Computed values

Crystal  Symmetry  Case  Theory  Remark  Result  observed
SnSiS₂Se₂  -  free-standing 2D crystal, strained +1.2% along both in-plane axes  DFT (PBEsol)  -  mean NN distance 2.440 Å; thickness between the outermost atoms 2.917 Å; minimum first-shell coordination distance d_min of Sn 2.576 Å; largest Sn–ligand distance in the first coordination shell 2.668 Å  -
tetragonal Ca₂HfPbO₆  P4/mmm  -  TPSS  -  average volume per atom 14.4 Å3/atom  -
Al  Fm-3m  started as fcc  DFT (PBE)  -  cell length a 4.035 Å; theoretical density 2.728 g cm⁻³; mean NN distance 2.853 Å; minimum pair distance r_min around Al sites 2.853 Å  a = 4.04 Å, density = 2.7 g/cm³ (cast)
rhombohedral zinc chloride (ZnCl₂)  R3̄m  -  rev-vdW-DF2  -  average volume per atom 21.2 Å3/atom  ZnCl2 (P21/c): volume = 25.10 Å³/atom (diffraction)
D019 trititanium aluminide  -  uniaxially strained by +1% along [0001]  DFT (PBEsol)  -  average volume per atom 16.2 Å3/atom  unstrained Ti3Al (P63/mmc): volume = 16.72 Å³/atom (300 K, diffraction)
orthorhombic Na₂Zn₃GeAs₄  C222  -  MS2  doubtful  mean density of states in a window of roughly ±0.2 eV centred on EF 0.110 states/eV per atom  -
hexagonal CsLaTi₂S₆  P6̄m2  P = 3 GPa  DFT (r2SCAN)  -  computed bandgap energy 0.00 eV  -
monoclinic ZrMoSe₂Te₂  Cm  uniaxially strained by +1% along [001]  DFT (PBEsol)  -  mean density of states in a window of roughly ±0.2 eV centred on EF 0.555 states/eV per atom  -